In the lab, unstrained GaPO4 (P3121) shows a band gap of 7.1 eV.
Task: estimate the PBEsol+U result for GaPO4 (Cmcm) (on the lattice of GaVO4).
Answer: computed band gap 2.34 eV

Q: What does r²SCAN give for cubic WMo2Cr (F-43m) (under biaxial strain of -2.25% in the (001) plane, other dimensions fixed) (remark: without LO-TO splitting)?
A: The highest zone-center phonon frequency is 291 cm-1.

Task: estimate the PBEsol result for ZrNb3C2N2 (P3m1).
Answer: volume 11.3 Å³/atom

Q: What does LDA give for orthorhombic Be2C3 (Pnnm) (+3.6% strain along the [010] axis, no transverse cell relaxation)?
A: The computed smallest direct gap is 2.159 eV.